formula  space group  method  remark  result  lab value
Ca2FeO3  P-3m1  r2SCAN+U  the magnetic order is undecided  max. atomic moment 3.55 μ_B; magnetic polarization J 0.63 T; energy by which FM order is favored over the best competing order 0.0 meV per magnetic atom  -
Co2KS4Tc  Cm  r2SCAN+rVV10  the magnetic order is undecided  max. atomic moment 1.37 μ_B; magnetic polarization J 0.12 T; abs(P(EF)) 100 %  -
F3Mn  P2_1/c  r2SCAN+U  -  max. atomic moment 3.34 μ_B; magnetic polarization J 0.90 T  F3Mn (monoclinic, C2/c): ordered moment 4 μB (for Mn, neutron diffraction)
NaMnO2  Pnma  r2SCAN+U+rVV10  -  max. atomic moment 3.29 μ_B; magnetic polarization J 0.00 T; energy by which FM order is favored over the best competing order -46.5 meV per magnetic atom  NaMnO2 (C2/m): ordered moment 2.92 μB (for Mn, neutron powder diffraction)
Fe2NaO3  P-3m1  r2SCAN  -  max. atomic moment 3.54 μ_B; magnetic polarization J 0.00 T; abs(P(EF)) 0.0 %  -
GdPaPt2  Amm2  r2SCAN  the magnetic order is undecided  max. atomic moment 7.05 μ_B; magnetic polarization J 0.00 T; abs(P(EF)) 0.0 %; energy by which FM order is favored over the best competing order -3 meV per magnetic atom  -
MnSb2Th  P4/nmm  r2SCAN  the magnetic order is undecided  max. atomic moment 3.85 μ_B; magnetic polarization J 0.42 T; abs(P(EF)) 74 %; energy by which FM order is favored over the best competing order 0.5 meV per magnetic atom  -
BrCl4MnRb2  P4/mmm  r2SCAN+U+rVV10  -  max. atomic moment 3.74 μ_B; magnetic polarization J 0.00 T; energy by which FM order is favored over the best competing order -61 meV per magnetic atom  -